We ran AM05 on TaInS₂ (P6̄m2, no. 187) and found that its density of states within about 0.4 eV of the Fermi level is 0.337 states/eV per atom.
We ran r2SCAN on AlInB₂Sb₄ (P4̄m2, no. 115) (1 + 1 superlattice) and found that its density is 5.445 g/cm³, its mean distance to the nearest neighbour is 2.458 Å, its lattice constant a is 4.051 Å, its lattice constant c is 12.09 Å, its mean distance from In to its 4 nearest neighbours is 2.755 Å and its mean distance from Al to its 4 nearest neighbours is 2.624 Å.
We ran PBEsol on cubic BaTiO₃ (Pm3̄m, no. 221) and found that its volume is 13 Å³ per atom. Measurements on it find a volume of 13.14 Å³/atom (298 K, diffraction).
When a freestanding sheet of Cr₂S₂Se (two layers, parallel, S over Cr) is calculated with LDA, the net moment is 0.8 μB per atom.
When HgZnSeS (R3m) (1 + 1 superlattice) is calculated with Stillinger-Weber (force field), the bulk modulus is 68 GPa.
We ran PBEsol on Mg₃S₂Se (R3, no. 146) and found that its volume is 24 Å³ per atom.
We ran HSEsol on a freestanding sheet of CoBr₂ (two layers, parallel, Br over a deeper Br) (remark: doubtful: the run may have ended in a false, metastable or unconverged electronic or spin state) and found that its ionization potential is 7.3 eV.
We ran revPBE on B2 CrFe (1 + 1 superlattice) and found that its density of states within about 0.4 eV of the Fermi level is 1.486 states/eV per atom, its spin polarisation near the Fermi level is 59.25 % and its largest spin moment on one atom is 1.233 μB.
We ran SevenNet-0 (machine-learned potential) on ordered Ba₀.₅Sr₀.₅O₂ (P4/mmm, no. 123) (1 + 1 superlattice) and found that its energy of formation is -1.9 eV per atom.
When a freestanding sheet of PtSSe (two layers, parallel, Se over Pt) is calculated with LDA (remark: doubtful), the ionization potential is 6.3 eV.
When MgSc2O4 (I4/mmm) is calculated with r2SCAN, the hole mass (harmonic mean over directions) is 1.080 m_e.
We ran PET-OMAD-S (machine-learned potential) on Ti₄CN (I4̄m2, no. 119) and found that its volume is 13 Å³ per atom.
When ZnCdHg2S4 (Pm) (2 + 2 superlattice) is calculated with PBEsol, the volume is 24 Å³ per atom.
When a freestanding sheet of InGaSeTe (two layers, turned 180°, Se over In) is calculated with HSE06@PBE (remark: doubtful), the electron affinity is 4.3 eV.
When Cs₂Ta₂Se₃S₃ (P3m1, no. 156) (1 + 1 superlattice) is calculated with PBEsol, the volume is 28 Å³ per atom.
When MoAlN₂ (P3m1, no. 156) is calculated with SevenNet-l3i5 (machine-learned potential), the shear modulus (Hill average) is 58.18 GPa, the Young's modulus (Hill average) is 160.4 GPa, the elastic constant C11 is 296.1 GPa, the elastic constant C12 is 158.4 GPa, the elastic constant C13 is 173.5 GPa and the elastic constant C33 is 405.8 GPa.